Computed values

Compound & Space group & System & Method & Remark & Result & experiment \\
\hline
Fr6H2BrCl3 & Cm, No. 8 & -3% biaxial strain in the (100) plane & r²SCAN & without LO-TO splitting & highest optical phonon frequency at Γ 578 cm^-1 & - \\
beta-cristobalite-type GeO2 & I-42d & +2% biaxial strain in the (001) plane & WC & - & V/N 16.4 A^3/atom & unstrained GeO2 (P42/mnm): volume 9.26 Å³/atom (diffraction) \\
AlIn3PAsSb2 & Cm & - & MACE-MPA-0 (machine-learned potential) & - & bulk elastic modulus 52 GPa & - \\
Zn4LaCd & P4/mmm & - & GGA-PBEsol & - & V/N 18.6 A^3/atom & - \\